Benchmark for C12H4N2S2 (P-1)

Volume: calculated: rVV10 12.09 Å³/atom; r²SCAN+D3(BJ) 12.13 Å³/atom; HSE06+D3 12.86 Å³/atom; r²SCAN+rVV10 11.98 Å³/atom | expt.: 12.47 Å³/atom (150 K, diffraction)